Calculated properties

barium tin oxide BaSnO3 [#148] / HSE06 / heat of formation -2.16 eV atom⁻¹
K2Zn2ScInCl12 [C2] / PET-MAD-S 1.6 (machine-learned potential) / heat of formation -1.84 eV atom⁻¹
Heusler ScPd2Al [#225] / PBEsol / heat of formation -0.96 eV atom⁻¹
ZrPt6Zn5 [Cmmm] / PET-OMAD-S (machine-learned potential) / heat of formation -0.68 eV atom⁻¹
Sc3Te4 [C2/m] / SOGGA (remark: doubtful: it includes the strain energy of another functional's geometry) / heat of formation -1.21 eV atom⁻¹
beta-TiCu4 / vdW-DF-cx (remark: doubtful: it includes the strain energy of another functional's geometry) / heat of formation -0.09 eV atom⁻¹ [experimental value: formation enthalpy = -27.65 kJ/mol (calorimetry)]
ZnCdGe2N4 [Pc] / SevenNet-0 (machine-learned potential) / heat of formation -0.10 eV atom⁻¹
In3GaAl4Sb7As [#6] / rSCAN (remark: doubtful: it includes the strain energy of another functional's geometry) / heat of formation -0.28 eV atom⁻¹
zirconium titanium nickel germanide ZrTiNi2Ge2 [#160] / LDA (remark: doubtful: it includes the strain energy of another functional's geometry) / heat of formation -0.80 eV atom⁻¹
ScGeBiTe4 [#160], 2D sheet, number of layers: 1 / rev-vdW-DF2 / heat of formation -0.47 eV atom⁻¹
La6CN2O3 [C2/m] / r²SCAN+D3(BJ)-ATM / heat of formation -2.19 eV atom⁻¹
Ta12IrRh3 [Fm-3] / PBEsol / heat of formation -0.37 eV atom⁻¹
intermetallic SrZn3 [#166] / MACE-MPA-0 (machine-learned potential) / heat of formation -0.22 eV atom⁻¹
intermetallic ScRhPtIn [#119] / mBEEF (remark: doubtful: it includes the strain energy of another functional's geometry) / heat of formation -0.98 eV atom⁻¹
intermetallic ZrTi2Mn [#123] / r²SCAN / heat of formation -0.02 eV atom⁻¹
intermetallic CaCu2Al2 [#129] / HSE06 (remark: doubtful: it includes the strain energy of another functional's geometry) / heat of formation -0.24 eV atom⁻¹
intermetallic Zr3Ga5 [#63] / PBEsol / heat of formation -0.67 eV atom⁻¹
In5P4As [#166] / PET-MAD-S 1.6 (machine-learned potential) / heat of formation -0.11 eV atom⁻¹
SrMg5Te2Se4 [#5] / PBEsol / heat of formation -1.20 eV atom⁻¹
CrTiCN [#99] / SevenNet-l3i5 (machine-learned potential) / heat of formation -0.77 eV atom⁻¹
GaAl4AsSb4 [#160] / r²SCAN / heat of formation -0.29 eV atom⁻¹
VWMoRu [F-43m] / LDA (remark: doubtful: it includes the strain energy of another functional's geometry) / heat of formation -0.03 eV atom⁻¹
intermetallic ZrIr2Cu [#123] / vdW-DF-cx (remark: doubtful: it includes the strain energy of another functional's geometry) / heat of formation -0.56 eV atom⁻¹
Mg6Hg4SeSTe8 [#6] / HSE06 / heat of formation -0.76 eV atom⁻¹